First-principles data

With r2SCAN meta-GGA, we obtain for substitutional Sc on the Sn site (Sc_Sn) in CdSnSb2 [R3m] (1 in 7) a density of states within about 0.4 eV of the Fermi level of 0.219 states/eV per atom.
Calculations on substitutional Al on the Si site (Al_Si) (10-fold site) in PtNi3Ge2Si2 [P4mm] (under -1% of biaxial strain in the (001) plane, 25% Al) with DFT (PBE) yield a density of states within about 0.4 eV of the Fermi level of 0.272 states/eV per atom.
Calculations on a neutral C vacancy (V_C) (next to 1 Mo and 3 Si) in HfMoSi2C4 [P3m1] (32-atom cell) with DFT-LDA (remark: doubtful) yield a density of states within about 0.4 eV of the Fermi level of 0.237 states/eV per atom.
Calculations on substitutional Ag on the Li site (Ag_Li) in LiNi2Tl [P63/mmc] (1 in 6) with DFT (PBEsol) yield a density of states within about 0.4 eV of the Fermi level of 0.738 states/eV per atom.
Calculations on Cd substituting for In in In2AuSb3 [Cm] (1 in 10) with DFT (PBE) yield a density of states within about 0.4 eV of the Fermi level of 0.490 states/eV per atom.
Calculations on B1 FeO with DFT-LDA yield a density of states within about 0.4 eV of the Fermi level of 0.708 states/eV per atom, a spin polarisation near the Fermi level of -96.61 % and a largest spin moment on one atom of 3.698 μB. As measured, it has an ordered moment of 4.03 μB (for Fe, for the composition Fe₀.₉₉O, at 8 K, by neutron diffraction, on a powder).
With SCAN, we obtain for a neutral C interstitial in Hf2TiWSi8 [C222] (24-atom cell) a density of states within about 0.4 eV of the Fermi level of 0.294 states/eV per atom.
With DFT (PBE), we obtain for substitutional Zn on the Li site (Zn_Li) (site 2 of 2) in Li2CdSiGe2 [R3m] (1 in 8) a density of states within about 0.4 eV of the Fermi level of 0.244 states/eV per atom.
With r2SCAN+rVV10, we obtain for CuSn3O4 [P4mm] a density of states within about 0.4 eV of the Fermi level of 0.195 states/eV per atom.
With DFT (PBEsol), we obtain for SrNiO2 [Cmcm] a density of states within about 0.4 eV of the Fermi level of 0.407 states/eV per atom, a spin polarisation near the Fermi level of -20.60 % and a largest spin moment on one atom of 0.314 μB.
With DFT (PBE), we obtain for substitutional Sb on the Se site (Sb_Se) in WVS2Se2 [P-6m2] (1 in 8) a density of states within about 0.4 eV of the Fermi level of 0.355 states/eV per atom, a spin polarisation near the Fermi level of -4.98 % and a largest spin moment on one atom of 0.802 μB.
With DFT (PBE), we obtain for a neutral Ge vacancy (next to 3 Ge and 1 Si) in Ge5SiC2 [P3m1] (32-atom cell) a density of states within about 0.4 eV of the Fermi level of 0.155 states/eV per atom.
Calculations on a neutral As vacancy in BAlAsSb [Pmm2] (32-atom cell) with DFT (PBEsol) yield a density of states within about 0.4 eV of the Fermi level of 0.119 states/eV per atom.
With DFT (PBEsol), we obtain for substitutional Al on the Si site (Al_Si) in MoSiC2 [R3m] (1 in 7) a density of states within about 0.4 eV of the Fermi level of 0.433 states/eV per atom.
Calculations on BaPbNb2O6 [P4/mmm] with r2SCAN meta-GGA yield a density of states within about 0.4 eV of the Fermi level of 0.277 states/eV per atom.
Calculations on substitutional Sn on the Al site (Sn_Al) (site 4 of 5) in Nb2Rh5Cu2Al5 [P4mm] (10% Sn) with r2SCAN meta-GGA (remark: doubtful: the average over energy may be far from the value at the Fermi level itself, and can even change the other way) yield a density of states within about 0.4 eV of the Fermi level of 0.410 states/eV per atom.
Calculations on a neutral H interstitial in SnGe2 [P3m1] (24-atom cell) with DFT (PBEsol) (remark: doubtful) yield a density of states within about 0.4 eV of the Fermi level of 0.147 states/eV per atom.
With WC, we obtain for neutral H in an interstitial position (H_i) in TaN [P-3m1] (36-atom cell) a density of states within about 0.4 eV of the Fermi level of 0.255 states/eV per atom.
With r2SCAN meta-GGA, we obtain for Ru2NiPt3Al6 [Cm] a density of states within about 0.4 eV of the Fermi level of 0.342 states/eV per atom and an energy of mixing from RuNi2Al3 and RuPt2Al3 in the Cmmm structure of 4.231 meV/atom.
Calculations on Pt2ZnAg [P4/mmm] with DFT-LDA yield a density of states within about 0.4 eV of the Fermi level of 0.478 states/eV per atom.
Calculations on WTiV2O8 [Pm] with DFT (PBE) yield a density of states within about 0.4 eV of the Fermi level of 0.361 states/eV per atom, a spin polarisation near the Fermi level of 68.73 % and a largest spin moment on one atom of 1.703 μB.
Calculations on substitutional Sb on the Zr site (Sb_Zr) in a sheet of TiZrNTe2 (1 in 7) with r2SCAN+D3(BJ) yield a density of states within about 0.4 eV of the Fermi level of 0.413 states/eV per atom.
With DFT-LDA, we obtain for a neutral Sn vacancy (V_Sn) (next to 1 Ge and 3 Sn) in ordered Sn0.25Ge0.75 [P3m1] (36-atom cell) a density of states within about 0.4 eV of the Fermi level of 0.219 states/eV per atom.
With TPSS, we obtain for substitutional Sc on the Ca site (Sc_Ca) in CaHgGeSb2 [P-6m2] (12.5% Sc) (remark: doubtful: the cells may differ in a second way, such as a distortion that only some of them made, so their differences needn't come from the stated change) a density of states within about 0.4 eV of the Fermi level of 0.424 states/eV per atom.